Ba₂BeN₂ (I4/mmm) was studied in PET-OMAD-S (machine-learned potential), where its V/N equals 20.0 Å³ per atom.
YPd₂Al (P6₃/mmc) (at 3 GPa) was studied in HSE12, where its V/N equals 18.3 Å³ per atom.
Within TM, Al₃P₂As (P6₃mc) is found to have a calculated direct band gap of 2.242 eV.
Within rVV10, Co₂Ni₃Ag (P4/mmm) (-1.5% equibiaxial strain in (001)) is found to have a DOS within ~0.2 eV of E_F of 1.011 states/eV per atom, a spin polarization near the Fermi level of -69.57 % and a largest single-site spin moment (m_max) of 1.678 μ_B.
Within LDA, Ba₂CuAuO₄ (P4/mmm) (-2% equibiaxial strain in (100)) is found to have a DOS within ~0.2 eV of E_F of 0.725 states/eV per atom and a largest single-site spin moment (m_max) of 0.001 μ_B.
Within MACE-MPA-0 (machine-learned potential), LaScNi₂Sn₂ (P3̄m1) is found to have a frequency of the lowest Γ-point optical mode (negative values denote imaginary frequencies) of 59.91 cm^-1.
Mg2SSe (P-4m2) (-2.4% uniaxial strain along [001]) was studied in vdW-DF2, where its strain energy equals 1.294 meV atom⁻¹ and its uniaxial tensile stress (negative in compression) equals -0.706 GPa.
Within HSE06, MgSnCl₆ (R3̄) is found to have a B_0 of 25 GPa.
V3Ru (Immm) (on the lattice of Nb3Ru) was studied in HSE06, where its DOS within ~0.2 eV of E_F equals 0.601 states/eV per atom and its mean magnitude of the group velocity on the Fermi surface equals 3.975 10⁵ m/s.
Co₇In (Fm3̄m) (in the Rh₇In lattice) was studied in LDA, where its DOS within ~0.2 eV of E_F equals 1.914 states/eV per atom, its spin polarization near the Fermi level equals -79.39 % and its largest single-site spin moment (m_max) equals 1.803 μ_B.
Within r2SCAN+D3(BJ), AuNO₂F₆ (P2/m) (at 2 GPa) is found to have a cell length b of 5.451 Å, a mass per unit volume of 4.961 g/cm^3, a shortest bond length from Au to its first coordination sphere of 1.903 Å and a distance from Au to its farthest first-shell neighbor of 1.906 Å.
Within HSE06, HfTaTi₂N₄ (I4/mmm) is found to have a DOS within ~0.2 eV of E_F of 0.345 states/eV per atom.
Within HSE06, CsNaTa2O6 (Fm-3m) is found to have a V/N of 13.0 Å³ per atom.
Within r2SCAN+rVV10, 2H-MoTe2 (P63/mmc) (-0.5% uniaxial strain along [1-100]) is found to have a mean transverse strain ε_trans of 0.112 %.
Within HSE06, Sr2Au (P-3m1) is found to have a calculated band-gap energy of 0.00 eV.
Within PET-OMat-S (machine-learned potential), Ru₅Ni (P6̄m2) (+3.6% [11̄00] uniaxial strain) is found to have a frequency of the lowest Γ-point optical mode (negative values denote imaginary frequencies) of 82.49 cm^-1.
TiNi₂Si₂ (P4/mbm) was studied in LDA, where its calculated band-gap energy equals 0.00 eV.
Within rev-vdW-DF2, ZrTeS₄ (P2/m) is found to have a V/N of 23.7 Å³ per atom.
Within SevenNet-0 (machine-learned potential), TiMoPtAl (Pmmm) is found to have a B_0 of 199 GPa.
Within r²SCAN, SrGaInS4 (P4/nbm) is found to have an E_form of -1.28 eV per atom.
Within MACE-MPA-0 (machine-learned potential), Ba₂HgO₃ (R3̄m) is found to have an elastic modulus C44 of 7.09 GPa, a ν_VRH of 0.391, a longitudinal wave velocity of the polycrystalline aggregate of 3.483 km s⁻¹, a polycrystalline shear wave velocity of 1.473 km s⁻¹ and a Θ_D (elastic) of 173.3 K.
SrC2 (C2/m) was studied in HSE06, where its V/N equals 19.3 Å³ per atom. As measured, SrC2 (I4/mmm) has a volume of 19.09 Å³/atom (diffraction).
Within RPA@r2SCAN, Ti3O (R-3c) is found to have an E_form of -1.46 eV per atom.
Within Stillinger-Weber (force field), sphalerite-type CdSe (-1.5% [111] uniaxial strain) is found to have a strain energy of 1.721 meV atom⁻¹ and a uniaxial tensile stress (negative in compression) of -1.323 GPa.